Q: What does HSE give for wolframite-type WNiO$_4$ (biaxial ε$_∥$ = +1.5%, (010) plane) (remark: not the ground state; without LO-TO splitting)?
A: The highest-frequency Γ mode without LO–TO splitting is 903 1/cm.
When unstrained WNiO4 (monoclinic wolframite, P2/c) is measured, the highest zone-centre phonon is 892 cm⁻¹ (single crystal, 300 K, polarized Raman scattering).

Q: What does r²SCAN give for tetragonal CdCu$_2$GeSe$_4$ (biaxial ε$_∥$ = -1.2%, (001) plane) (remark: without LO-TO splitting)?
A: The highest-frequency Γ mode without LO–TO splitting is 267 1/cm.
Experimentally, unstrained CdCu2GeSe4 (Pmn21) has a highest zone-centre phonon of 277 cm⁻¹ (powder, 295 K, micro-Raman).

Q: What does r²SCAN give for Cu$_3$TaTi$_2$ [P2/m, #10]?
A: The E$_{form}$ is 0.0 eV per atom.

Task: estimate the optB88-vdW result for cubic ZrCaO$_3$ [Pm$\bar{3}$m, #221] (remark: doubtful: the result may have an error that comes from the set-up or the analysis).
Answer: lowest Γ-point phonon frequency excluding acoustic modes (imaginary reported as negative) -134.1 1/cm